Calculated properties

ZrTi3O8 [Cmmm], +4.5% shear strain between [100] and [010] by GFN1-xTB (tight binding) (remark: without LO-TO splitting) -> highest optical phonon frequency at Γ 679 cm-1
Zr3WMo2N6 [P3m1], at 10 GPa by PBE -> DOS near EF (about ±0.4 eV) 0.432 states/eV per atom
MgO2 [Pa-3] by PBE -> mean atomic volume 9.8 Å^3/atom
BeCd4Se2Te3 [Cm] by PET-OMAD-S+D3(BJ) (machine-learned potential) -> mean atomic volume 27.9 Å^3/atom
CoO [I-4m2] by PBEsol -> mean atomic volume 10.5 Å^3/atom [experiment: CoO (Fm-3m): volume 9.71 Å³/atom (diffraction)]
AlB3N4 [Imm2], at 2 GPa by PBE+D3(BJ) -> electron effective mass m* 0.71 m_0
Sr4Cd4Pb3Te3 [Cm] by PET-OMAD-S (machine-learned potential) (remark: without LO-TO splitting) -> highest optical phonon frequency at Γ 138 cm-1
ScAlO3 [P63/mmc] by PBEsol -> electron effective mass m* 1.33 m_0
intermetallic CrAu4 [I4/m], spins alternating (001) planes by PBE -> DOS near EF (about ±0.4 eV) 0.392 states/eV per atom, largest atomic spin magnetic moment 3.561 μB, energy relative to the FM-initialized state -102.0 meV per Cr atom [experiment: CrAu4 (Au4X structure, I4/m): ordered moment 3.2 μB (for Cr, literature magnetic measurement)]
BInN2 [P-4m2] by PET-OMAD-S (machine-learned potential) -> stiffness matrix element C44 129.8 GPa, Poisson's ratio from the Hill-averaged bulk and shear moduli 0.266, longitudinal wave speed cL in a polycrystal 7.604 km s⁻¹, S-wave velocity of the polycrystalline material 4.297 km s⁻¹, Debye temperature (elastic) 662.0 K
tetragonal BiBrO, +2.4% biaxial strain in the (001) plane by HSE06@PBE -> computed bandgap 2.85 eV [experiment: unstrained BiBrO (P4/nmm): band gap 2.92 eV (experimental value quoted from Springer Materials)]
lanthanum scandium ruthenium oxide (La2ScRuO6) [P4/mmm], at 1.5 GPa by PBEsol -> dilatation ΔV/V -0.766 %